{"compound": "Cl1 O3 Sm1 Ti1", "space_group": "C2/m, No. 12", "method": "DFT-PBE", "volume per atom [Å3/atom]": 15.9, "expt.": "volume 15.44 Å³/atom (diffraction)"}
{"compound": "TlCuPSe3", "space_group": "P21/c", "method": "DFT-r2SCAN", "volume per atom [Å3/atom]": 25.6, "expt.": "volume 24.70 Å³/atom (175 K, diffraction)"}
{"compound": "CoSn2", "space_group": "I4/mcm", "method": "DFT-PBE", "volume per atom [Å3/atom]": 18.6, "expt.": "volume 18.42 Å³/atom (diffraction)"}
{"compound": "Ba2 Cr1 O6 Ru1", "space_group": "R3m, No. 160", "method": "DFT-r2SCAN", "volume per atom [Å3/atom]": 13.2}
{"compound": "Ni6 Se2 Si1", "space_group": "I4mm, No. 107", "method": "DFT-r2SCAN", "volume per atom [Å3/atom]": 12.8}
{"compound": "BaSrFe4O8", "space_group": "P21", "method": "DFT-r2SCAN", "volume per atom [Å3/atom]": 15.4, "expt.": "BaSrFe4O8 (P-31m): volume 14.88 Å³/atom (diffraction)"}
{"compound": "MnMoTeBr3", "space_group": "Pm", "method": "r2SCAN+U+rVV10", "volume per atom [Å3/atom]": 28.5}
{"compound": "TaVN3", "space_group": "Cmcm", "method": "DFT-r2SCAN", "volume per atom [Å3/atom]": 9.4}
{"compound": "BaCa2", "space_group": "P63/mmc", "method": "DFT-r2SCAN", "volume per atom [Å3/atom]": 49.6}
{"compound": "Hf1 Se2", "space_group": "Pnnm, No. 58", "method": "DFT-PBE", "volume per atom [Å3/atom]": 25.5}
{"compound": "Mn4 S1 Se3", "space_group": "R3m, No. 160", "method": "DFT-PBE", "volume per atom [Å3/atom]": 24.3}
{"compound": "Ba2 C4 Mg1 O10", "space_group": "P-1, No. 2", "method": "PBE0", "volume per atom [Å3/atom]": 12.8}
{"compound": "MgNiP", "space_group": "Pnma", "system": "no spin", "method": "DFT-r2SCAN", "volume per atom [Å3/atom]": 13.4}
{"compound": "Cs2 F4 Mn1", "space_group": "P2_1/m, No. 11", "method": "DFT-PBE", "volume per atom [Å3/atom]": 26.2}
{"compound": "LiMn2Se2S", "space_group": "Cmc21", "method": "DFT-r2SCAN", "volume per atom [Å3/atom]": 23.2}
{"compound": "ZnMnCl4", "space_group": "P2/m", "method": "r2SCAN+U+rVV10", "volume per atom [Å3/atom]": 21.9}